Calculated properties

LiSc (P4/mmm)
functional: PBEsol
average volume per atom: 21.4 Å3/atom

Co2NiRuSi8 (I4/mmm)
functional: LDA
average volume per atom: 13.0 Å3/atom

Hf2Zr4C3N3 (C2/m)
functional: LDA
average volume per atom: 11.9 Å3/atom

Ga3NPAs (Cm)
functional: PBEsol
average volume per atom: 17.5 Å3/atom

Hf3C2N (Immm)
functional: PBEsol
average volume per atom: 11.9 Å3/atom

yttrium cobaltite (R-3c)
functional: PBEsol
average volume per atom: 10.0 Å3/atom

BaSr2Ti2SnO9 (P3m1)
functional: MACE-MPA-0 (machine-learned potential)
average volume per atom: 13.0 Å3/atom

indium monotelluride (P63/mmc)
functional: PBE+D3(BJ)
average volume per atom: 35.4 Å3/atom
lab value: InTe (Fm-3m): volume 29.22 Å³/atom (diffraction)